Computed values

According to Boltzmann equation in PET-OMat, on a structure that the potential relaxed and DFT didn't, CaNi4O8 in R-3m (temperature: 300) has a mean lattice thermal conductivity at 300 K by the Boltzmann equation in a learned potential of 9.50 W/(m K), a lattice thermal conductivity in its best direction at 300 K by the Boltzmann equation in a learned potential of 11.88 W/(m K), a lattice thermal conductivity in its worst direction at 300 K by the Boltzmann equation in a learned potential of 4.72 W/(m K), a ratio of the best direction's lattice thermal conductivity to the worst's at 300 K by the Boltzmann equation in a learned potential of 2.52, a mean lattice thermal conductivity with one isotope of each element at 300 K by the Boltzmann equation in a learned potential of 9.69 W/(m K) and a mean width of the phonons, as a share of their frequency, at 300 K by the Boltzmann equation in a learned potential of 1.24 %.
According to Boltzmann equation in PET-MAD, on a structure that the potential relaxed and DFT didn't, Ag₂MgSnTe₄ in I4̄2m, #121 (temperature: 300) has a mean lattice thermal conductivity at 300 K by the Boltzmann equation in a learned potential of 1.52 W/(m K), a lattice thermal conductivity in its best direction at 300 K by the Boltzmann equation in a learned potential of 1.59 W/(m K), a lattice thermal conductivity in its worst direction at 300 K by the Boltzmann equation in a learned potential of 1.38 W/(m K), a ratio of the best direction's lattice thermal conductivity to the worst's at 300 K by the Boltzmann equation in a learned potential of 1.15, a mean lattice thermal conductivity with one isotope of each element at 300 K by the Boltzmann equation in a learned potential of 1.54 W/(m K) and a mean width of the phonons, as a share of their frequency, at 300 K by the Boltzmann equation in a learned potential of 3.52 %.
At the Boltzmann equation in PET-MAD, on a structure that the potential relaxed and DFT didn't level, ordered Mg₀.₅Cd₀.₅S in Pmn2₁, #31 (temperature: 300) shows a mean lattice thermal conductivity at 300 K by the Boltzmann equation in a learned potential of 6.81 W/(m K), a lattice thermal conductivity in its best direction at 300 K by the Boltzmann equation in a learned potential of 8.87 W/(m K), a lattice thermal conductivity in its worst direction at 300 K by the Boltzmann equation in a learned potential of 3.43 W/(m K), a ratio of the best direction's lattice thermal conductivity to the worst's at 300 K by the Boltzmann equation in a learned potential of 2.59, a mean lattice thermal conductivity with one isotope of each element at 300 K by the Boltzmann equation in a learned potential of 7.09 W/(m K) and a mean width of the phonons, as a share of their frequency, at 300 K by the Boltzmann equation in a learned potential of 0.97 %.
According to Boltzmann equation in PET-MAD, on a structure that the potential relaxed and DFT didn't, CuScSe₂ in P3̄m1, #164 (temperature: 300) has a mean lattice thermal conductivity at 300 K by the Boltzmann equation in a learned potential of 2.02 W/(m K), a mean lattice thermal conductivity with one isotope of each element at 300 K by the Boltzmann equation in a learned potential of 2.03 W/(m K), a mean width of the phonons, as a share of their frequency, at 300 K by the Boltzmann equation in a learned potential of 6.02 %, a share of the lattice thermal conductivity that is tunnelling between modes at 300 K by the Boltzmann equation in a learned potential of 7.15 %, a share of the heat-carrying phonons' scattering that is by four-phonon collisions at 300 K by the Boltzmann equation in a learned potential of 9.2 % and a free path beyond which half of the heat is carried at 300 K by the Boltzmann equation in a learned potential of 62.5 nm.
At the Boltzmann equation in PET-MAD, on a structure that the potential relaxed and DFT didn't level, Ca2PtO4 in Pbam (temperature: 300) shows a mean lattice thermal conductivity at 300 K by the Boltzmann equation in a learned potential of 16.07 W/(m K), a lattice thermal conductivity in its best direction at 300 K by the Boltzmann equation in a learned potential of 29.17 W/(m K), a lattice thermal conductivity in its worst direction at 300 K by the Boltzmann equation in a learned potential of 7.77 W/(m K), a ratio of the best direction's lattice thermal conductivity to the worst's at 300 K by the Boltzmann equation in a learned potential of 3.75, a mean lattice thermal conductivity with one isotope of each element at 300 K by the Boltzmann equation in a learned potential of 16.25 W/(m K) and a mean width of the phonons, as a share of their frequency, at 300 K by the Boltzmann equation in a learned potential of 1.20 %.
According to Boltzmann equation in PET-MAD, on a structure that the potential relaxed and DFT didn't, CuPd₃O₄ in Cmmm, #65 (temperature: 300) has a mean lattice thermal conductivity at 300 K by the Boltzmann equation in a learned potential of 44.90 W/(m K), a lattice thermal conductivity in its best direction at 300 K by the Boltzmann equation in a learned potential of 53.49 W/(m K), a lattice thermal conductivity in its worst direction at 300 K by the Boltzmann equation in a learned potential of 35.73 W/(m K), a ratio of the best direction's lattice thermal conductivity to the worst's at 300 K by the Boltzmann equation in a learned potential of 1.50, a mean lattice thermal conductivity with one isotope of each element at 300 K by the Boltzmann equation in a learned potential of 48.46 W/(m K) and a mean width of the phonons, as a share of their frequency, at 300 K by the Boltzmann equation in a learned potential of 0.61 %.
At the Boltzmann equation in PET-MAD, on a structure that the potential relaxed and DFT didn't level, KNaAl₂S₄ in Pbca, #61 (temperature: 300) shows a mean lattice thermal conductivity at 300 K by the Boltzmann equation in a learned potential of 1.29 W/(m K), a mean lattice thermal conductivity with one isotope of each element at 300 K by the Boltzmann equation in a learned potential of 1.30 W/(m K), a mean width of the phonons, as a share of their frequency, at 300 K by the Boltzmann equation in a learned potential of 2.99 %, a share of the lattice thermal conductivity that is tunnelling between modes at 300 K by the Boltzmann equation in a learned potential of 32.03 %, a share of the heat-carrying phonons' scattering that is by four-phonon collisions at 300 K by the Boltzmann equation in a learned potential of 10.0 % and a free path beyond which half of the heat is carried at 300 K by the Boltzmann equation in a learned potential of 18.9 nm.
At the Boltzmann equation in PET-MAD, on a structure that the potential relaxed and DFT didn't level, Ca2Zr2B2TeO12 in C2 (temperature: 300) shows a mean lattice thermal conductivity at 300 K by the Boltzmann equation in a learned potential of 4.53 W/(m K), a lattice thermal conductivity in its best direction at 300 K by the Boltzmann equation in a learned potential of 5.85 W/(m K), a lattice thermal conductivity in its worst direction at 300 K by the Boltzmann equation in a learned potential of 3.70 W/(m K), a ratio of the best direction's lattice thermal conductivity to the worst's at 300 K by the Boltzmann equation in a learned potential of 1.58, a mean lattice thermal conductivity with one isotope of each element at 300 K by the Boltzmann equation in a learned potential of 4.57 W/(m K) and a mean width of the phonons, as a share of their frequency, at 300 K by the Boltzmann equation in a learned potential of 1.64 %.
According to Boltzmann equation in PET-MAD, on a structure that the potential relaxed and DFT didn't, Ti₅Ni₄CuGaGe₄ in I4̄, #82 (temperature: 300) has a mean lattice thermal conductivity at 300 K by the Boltzmann equation in a learned potential of 14.70 W/(m K), a lattice thermal conductivity in its best direction at 300 K by the Boltzmann equation in a learned potential of 15.31 W/(m K), a lattice thermal conductivity in its worst direction at 300 K by the Boltzmann equation in a learned potential of 14.39 W/(m K), a ratio of the best direction's lattice thermal conductivity to the worst's at 300 K by the Boltzmann equation in a learned potential of 1.06, a mean lattice thermal conductivity with one isotope of each element at 300 K by the Boltzmann equation in a learned potential of 15.45 W/(m K) and a mean width of the phonons, as a share of their frequency, at 300 K by the Boltzmann equation in a learned potential of 0.52 %.
At the Boltzmann equation in PET-MAD, on a structure that the potential relaxed and DFT didn't level, Cs₆GaSb₅ in Pmmn, #59 (temperature: 300) shows a mean lattice thermal conductivity at 300 K by the Boltzmann equation in a learned potential of 0.38 W/(m K), a lattice thermal conductivity in its best direction at 300 K by the Boltzmann equation in a learned potential of 0.69 W/(m K), a lattice thermal conductivity in its worst direction at 300 K by the Boltzmann equation in a learned potential of 0.22 W/(m K), a ratio of the best direction's lattice thermal conductivity to the worst's at 300 K by the Boltzmann equation in a learned potential of 3.12, a mean lattice thermal conductivity with one isotope of each element at 300 K by the Boltzmann equation in a learned potential of 0.38 W/(m K) and a mean width of the phonons, as a share of their frequency, at 300 K by the Boltzmann equation in a learned potential of 3.55 %.
According to Boltzmann equation in PET-MAD, on a structure that the potential relaxed and DFT didn't, MgSc₂O₄ in Fd3̄m, #227 (temperature: 300) has a mean lattice thermal conductivity at 300 K by the Boltzmann equation in a learned potential of 23.09 W/(m K), a lattice thermal conductivity in its best direction at 300 K by the Boltzmann equation in a learned potential of 23.09 W/(m K), a lattice thermal conductivity in its worst direction at 300 K by the Boltzmann equation in a learned potential of 23.09 W/(m K), a ratio of the best direction's lattice thermal conductivity to the worst's at 300 K by the Boltzmann equation in a learned potential of 1.00, a mean lattice thermal conductivity with one isotope of each element at 300 K by the Boltzmann equation in a learned potential of 23.27 W/(m K) and a mean width of the phonons, as a share of their frequency, at 300 K by the Boltzmann equation in a learned potential of 1.03 %.
At the Boltzmann equation in PET-MAD, on a structure that the potential relaxed and DFT didn't level, CuPO₃ in P2₁2₁2₁, #19 (temperature: 300) shows a mean lattice thermal conductivity at 300 K by the Boltzmann equation in a learned potential of 1.41 W/(m K), a lattice thermal conductivity in its best direction at 300 K by the Boltzmann equation in a learned potential of 1.74 W/(m K), a lattice thermal conductivity in its worst direction at 300 K by the Boltzmann equation in a learned potential of 1.11 W/(m K), a ratio of the best direction's lattice thermal conductivity to the worst's at 300 K by the Boltzmann equation in a learned potential of 1.57, a mean lattice thermal conductivity with one isotope of each element at 300 K by the Boltzmann equation in a learned potential of 1.41 W/(m K) and a mean width of the phonons, as a share of their frequency, at 300 K by the Boltzmann equation in a learned potential of 3.40 %.
At the Boltzmann equation in PET-OMat, on a structure that the potential relaxed and DFT didn't level, FeF₂ in P4₂/mnm, #136 (temperature: 300, grain: 50) shows a mean lattice thermal conductivity at 300 K by the Boltzmann equation in a learned potential of 9.13 W/(m K), a lattice thermal conductivity in its best direction at 300 K by the Boltzmann equation in a learned potential of 11.08 W/(m K), a lattice thermal conductivity in its worst direction at 300 K by the Boltzmann equation in a learned potential of 8.16 W/(m K), a ratio of the best direction's lattice thermal conductivity to the worst's at 300 K by the Boltzmann equation in a learned potential of 1.36, a mean lattice thermal conductivity with one isotope of each element at 300 K by the Boltzmann equation in a learned potential of 9.15 W/(m K) and a mean width of the phonons, as a share of their frequency, at 300 K by the Boltzmann equation in a learned potential of 2.37 %.
Measurements on LiAlO2 (P41212) find a thermal conductivity of 13.5 W/(m K) (300 K, experimental value quoted from Ortiz et al.). According to Boltzmann equation in PET-MAD, on a structure that the potential relaxed and DFT didn't, LiAlO2 in P-4m2 (temperature: 300, grain: 20) has a mean lattice thermal conductivity at 300 K by the Boltzmann equation in a learned potential of 84.41 W/(m K), a lattice thermal conductivity in its best direction at 300 K by the Boltzmann equation in a learned potential of 108.53 W/(m K), a lattice thermal conductivity in its worst direction at 300 K by the Boltzmann equation in a learned potential of 36.17 W/(m K), a ratio of the best direction's lattice thermal conductivity to the worst's at 300 K by the Boltzmann equation in a learned potential of 3.00, a mean lattice thermal conductivity with one isotope of each element at 300 K by the Boltzmann equation in a learned potential of 86.47 W/(m K) and a mean width of the phonons, as a share of their frequency, at 300 K by the Boltzmann equation in a learned potential of 0.41 %.
In the lab, GaN (hexagonal, P63mc) shows a thermal conductivity of 210 W/(m K). According to Boltzmann equation in PET-MAD, on a structure that the potential relaxed and DFT didn't, GaN in F4̄3m, #216 (temperature: 300) has a mean lattice thermal conductivity at 300 K by the Boltzmann equation in a learned potential of 219.95 W/(m K), a lattice thermal conductivity in its best direction at 300 K by the Boltzmann equation in a learned potential of 219.95 W/(m K), a lattice thermal conductivity in its worst direction at 300 K by the Boltzmann equation in a learned potential of 219.95 W/(m K), a ratio of the best direction's lattice thermal conductivity to the worst's at 300 K by the Boltzmann equation in a learned potential of 1.00, a mean lattice thermal conductivity with one isotope of each element at 300 K by the Boltzmann equation in a learned potential of 319.37 W/(m K) and a mean width of the phonons, as a share of their frequency, at 300 K by the Boltzmann equation in a learned potential of 0.10 %.
At the Boltzmann equation in PET-MAD, on a structure that the potential relaxed and DFT didn't level, Ba₄Sr₇GaSb₉ in Iba2, #45 (temperature: 300) shows a mean lattice thermal conductivity at 300 K by the Boltzmann equation in a learned potential of 0.36 W/(m K), a lattice thermal conductivity in its best direction at 300 K by the Boltzmann equation in a learned potential of 0.38 W/(m K), a lattice thermal conductivity in its worst direction at 300 K by the Boltzmann equation in a learned potential of 0.32 W/(m K), a ratio of the best direction's lattice thermal conductivity to the worst's at 300 K by the Boltzmann equation in a learned potential of 1.20, a mean lattice thermal conductivity with one isotope of each element at 300 K by the Boltzmann equation in a learned potential of 0.36 W/(m K) and a mean width of the phonons, as a share of their frequency, at 300 K by the Boltzmann equation in a learned potential of 4.24 %.
At the Boltzmann equation in PET-OMat, on a structure that the potential relaxed and DFT didn't level, KNiO₂ in P1̄, #2 (temperature: 300) (remark: without scattering by spins) shows a mean lattice thermal conductivity at 300 K by the Boltzmann equation in a learned potential of 3.40 W/(m K) and a mean lattice thermal conductivity with one isotope of each element at 300 K by the Boltzmann equation in a learned potential of 3.47 W/(m K).
At the Boltzmann equation in PET-MAD, on a structure that the potential relaxed and DFT didn't level, TiGe₂O₆ in P4₂/mnm, #136 (temperature: 300) shows a mean lattice thermal conductivity at 300 K by the Boltzmann equation in a learned potential of 19.67 W/(m K), a lattice thermal conductivity in its best direction at 300 K by the Boltzmann equation in a learned potential of 23.63 W/(m K), a lattice thermal conductivity in its worst direction at 300 K by the Boltzmann equation in a learned potential of 17.70 W/(m K), a ratio of the best direction's lattice thermal conductivity to the worst's at 300 K by the Boltzmann equation in a learned potential of 1.34, a mean lattice thermal conductivity with one isotope of each element at 300 K by the Boltzmann equation in a learned potential of 20.10 W/(m K) and a mean width of the phonons, as a share of their frequency, at 300 K by the Boltzmann equation in a learned potential of 1.53 %.
At the Boltzmann equation in PET-MAD, on a structure that the potential relaxed and DFT didn't level, VSbO₄ in Pca2₁, #29 (temperature: 300) shows a mean lattice thermal conductivity at 300 K by the Boltzmann equation in a learned potential of 1.21 W/(m K), a lattice thermal conductivity in its best direction at 300 K by the Boltzmann equation in a learned potential of 1.37 W/(m K), a lattice thermal conductivity in its worst direction at 300 K by the Boltzmann equation in a learned potential of 1.13 W/(m K), a ratio of the best direction's lattice thermal conductivity to the worst's at 300 K by the Boltzmann equation in a learned potential of 1.21, a mean lattice thermal conductivity with one isotope of each element at 300 K by the Boltzmann equation in a learned potential of 1.21 W/(m K) and a mean width of the phonons, as a share of their frequency, at 300 K by the Boltzmann equation in a learned potential of 5.38 %.
At the Boltzmann equation in PET-MAD, on a structure that the potential relaxed and DFT didn't level, HfZrNi₂InBi in R3m, #160 (temperature: 300) shows a mean lattice thermal conductivity at 300 K by the Boltzmann equation in a learned potential of 8.44 W/(m K), a lattice thermal conductivity in its best direction at 300 K by the Boltzmann equation in a learned potential of 8.65 W/(m K), a lattice thermal conductivity in its worst direction at 300 K by the Boltzmann equation in a learned potential of 8.01 W/(m K), a ratio of the best direction's lattice thermal conductivity to the worst's at 300 K by the Boltzmann equation in a learned potential of 1.08, a mean lattice thermal conductivity with one isotope of each element at 300 K by the Boltzmann equation in a learned potential of 8.52 W/(m K) and a mean width of the phonons, as a share of their frequency, at 300 K by the Boltzmann equation in a learned potential of 0.80 %.
As measured, SiO2 (amorphous, fused silica (transparent)) has a thermal conductivity of 1.38 W/(m K). According to Boltzmann equation in PET-MAD, on a structure that the potential relaxed and DFT didn't, SiO₂ in I4̄2d, #122 (temperature: 300) has a mean lattice thermal conductivity at 300 K by the Boltzmann equation in a learned potential of 12.43 W/(m K), a lattice thermal conductivity in its best direction at 300 K by the Boltzmann equation in a learned potential of 13.14 W/(m K), a lattice thermal conductivity in its worst direction at 300 K by the Boltzmann equation in a learned potential of 10.99 W/(m K), a ratio of the best direction's lattice thermal conductivity to the worst's at 300 K by the Boltzmann equation in a learned potential of 1.20, a mean lattice thermal conductivity with one isotope of each element at 300 K by the Boltzmann equation in a learned potential of 12.45 W/(m K) and a mean width of the phonons, as a share of their frequency, at 300 K by the Boltzmann equation in a learned potential of 2.39 %.
Experimentally, MgSiO3 (enstatite, Pbca) has a thermal conductivity of 4.47 W/(m K) (293 K). At the Boltzmann equation in PET-MAD, on a structure that the potential relaxed and DFT didn't level, MgSiO3 in R-3 (temperature: 300) shows a mean lattice thermal conductivity at 300 K by the Boltzmann equation in a learned potential of 23.28 W/(m K), a lattice thermal conductivity in its best direction at 300 K by the Boltzmann equation in a learned potential of 25.55 W/(m K), a lattice thermal conductivity in its worst direction at 300 K by the Boltzmann equation in a learned potential of 18.75 W/(m K), a ratio of the best direction's lattice thermal conductivity to the worst's at 300 K by the Boltzmann equation in a learned potential of 1.36, a mean lattice thermal conductivity with one isotope of each element at 300 K by the Boltzmann equation in a learned potential of 23.74 W/(m K) and a mean width of the phonons, as a share of their frequency, at 300 K by the Boltzmann equation in a learned potential of 0.94 %.
In the lab, TlAsS2 (P21/c) shows a thermal conductivity of 0.95 W/(m K) (300 K). According to Boltzmann equation in PET-MAD, on a structure that the potential relaxed and DFT didn't, TlAsS2 in Cc (temperature: 300) has a mean lattice thermal conductivity at 300 K by the Boltzmann equation in a learned potential of 0.48 W/(m K), a lattice thermal conductivity in its best direction at 300 K by the Boltzmann equation in a learned potential of 0.79 W/(m K), a lattice thermal conductivity in its worst direction at 300 K by the Boltzmann equation in a learned potential of 0.24 W/(m K), a ratio of the best direction's lattice thermal conductivity to the worst's at 300 K by the Boltzmann equation in a learned potential of 3.22, a mean lattice thermal conductivity with one isotope of each element at 300 K by the Boltzmann equation in a learned potential of 0.49 W/(m K) and a mean width of the phonons, as a share of their frequency, at 300 K by the Boltzmann equation in a learned potential of 7.05 %.
According to Boltzmann equation in PET-MAD, on a structure that the potential relaxed and DFT didn't, MgTa₂O₆ in P4₂/mnm, #136 (temperature: 300) has a mean lattice thermal conductivity at 300 K by the Boltzmann equation in a learned potential of 3.79 W/(m K), a lattice thermal conductivity in its best direction at 300 K by the Boltzmann equation in a learned potential of 3.93 W/(m K), a lattice thermal conductivity in its worst direction at 300 K by the Boltzmann equation in a learned potential of 3.72 W/(m K), a ratio of the best direction's lattice thermal conductivity to the worst's at 300 K by the Boltzmann equation in a learned potential of 1.06, a mean lattice thermal conductivity with one isotope of each element at 300 K by the Boltzmann equation in a learned potential of 3.80 W/(m K) and a mean width of the phonons, as a share of their frequency, at 300 K by the Boltzmann equation in a learned potential of 5.25 %.